First-principles data

Experiment gives unstrained TlInS2 (layered, C2/c) a band gap of 2.28 eV (fundamental absorption edge). GW (G0W0@PBEsol) predicts that TlSe-type TlInS2 (I4/mcm) (+1.5% shear strain between [001] and [100]) has a calculated band gap of 1.63 eV. DFT (PBE) gives VGaO₄ (Cmmm, orthorhombic) a density of 4.992 g/cm³, a mean distance to the nearest neighbour of 1.895 Å, a lattice constant a of 6.357 Å, a lattice constant b of 6.704 Å, a lattice constant c of 2.883 Å and a mean distance from the Ga site to its 6 nearest neighbours of 2.000 Å. WC gives Ti₂PbBaO₆ (P4mm, tetragonal) (remark: doubtful) an electron effective mass of 0.74 electron masses. r2SCAN+rVV10 predicts that WSnTe₄ (P6̄m2, hexagonal) (remark: doubtful: it includes the strain energy of another functional's geometry) has a formation energy of 0.05 eV per atom. rev-vdW-DF2 gives AlCoY₂O₆ (Pmm2, orthorhombic) (keeping the Bi₂CoAlO₆ lattice) a magnetic moment of 0.39 μB per atom. As measured, CaBr2 (Pnnm) has a density of 3.353 g/cm³ (given as specific gravity). r2SCAN meta-GGA predicts that rutile-type CaBr2 (P42/mnm) has a lattice constant a of 6.813 Å, a lattice constant c of 4.367 Å, a density of 3.275 g/cm³ and a mean distance to the nearest neighbour of 2.900 Å. DFT-LDA gives ordered Sn₀.₂Ge₀.₈S₀.₄Se₀.₆ (R3m, rhombohedral) (+1% (101̄0) biaxial strain) a lattice constant a of 3.872 Å, a lattice constant c of 49.19 Å, a density of 5.495 g/cm³, a mean distance to the nearest neighbour of 2.630 Å, a shortest distance from Sn to its first shell of neighbours of 2.696 Å and a longest distance from Sn to its first shell of neighbours of 2.718 Å. DFT (PBE) gives PbGe₃SeSTe₂ (Pm, monoclinic) a formation energy of -0.22 eV per atom. DFT (PBE) predicts that an isolated sheet of ordered AlSe₀.₅S₀.₅ has an ionization energy of 6.02 eV. DFT (PBE) predicts that R-Nb₂O₅ (C2/m, monoclinic) (uniaxially strained by +0.5% along [010]) has an energy relative to the unstrained cell of 0.227 meV/atom and a uniaxial stress, positive in tension of 1.024 GPa. SevenNet-l3i5 (machine-learned potential) predicts that Hf2TaTiO8 (Pmm2) has a lowest optical phonon at the zone centre (negative if imaginary) of -137.8 cm⁻¹. DFT (PBE) predicts that CrVSe₂ (C2/m, monoclinic) has a calculated band gap of 0.00 eV.